First-principles data

## tetragonal HfTiN2 (P4/mmm)
PBEsol results
ΔEf: -1.86 eV/atom

## rhombohedral CdSn2As2 (R-3m)
PBEsol results
ΔEf: -0.07 eV/atom

## orthorhombic In2GaAs3 (Imm2), biaxially strained by +2% in the (001) plane
PBE results
energy relative to the unstrained structure: 4.773 meV/atom
mean in-plane stress σ∥ (positive = tensile): 1.457 GPa

## Pb4SnSe5 (R-3m), +0.5% biaxial strain in the (0001) plane
PBEsol results
V/N: 28.1 Å³ per atom

## W2S3Te (Pmc21), -3.6% uniaxial strain along [100]
HSE06@PBE results
calculated E_gap: 1.26 eV

## cubic LiIn (Pm-3m)
PBE results
V/N: 19.6 Å³ per atom
expt.: LiIn (Fd-3m): volume = 19.53 Å³/atom (diffraction)

## rhombohedral AlCu (R-3m), +0.5% uniaxial deformation along [0001]
PBE results
V/N: 13.8 Å³ per atom
expt.: unstrained AlCu (C2/m): volume = 14.03 Å³/atom (diffraction)

## monoclinic MoReS4 (Pm), +3% biaxial strain parallel to (001), zero out-of-plane strain
PBE+D3(BJ) results
average distance from each atom to its closest neighbor: 2.393 angstrom
shortest Mo–neighbor distance in the first coordination shell: 2.404 angstrom
distance from molybdenum to the furthest atom in its first coordination sphere: 2.462 angstrom

## trigonal Hg6S5Te (P3m1)
Stillinger-Weber (force field) results
lowest zone-centre optic mode frequency (negative when imaginary): 23.63 cm^-1

## hexagonal In2SeS (P-6m2)
PBE+D3 results
remark: doubtful: it includes the strain energy of another functional's geometry
ΔEf: -0.59 eV/atom

## BiSbSTe2, sheet
HSE06@PBE results
remark: doubtful
valence band maximum below the vacuum level: 5.20 eV

## wurtzite indium arsenide
LAK results
calculated lowest direct bandgap: 0.261 eV
expt.: InAs (wurtzite, P63mc): band gap = 0.48 eV (nanostructure, 10 K, polarized photocurrent spectroscopy)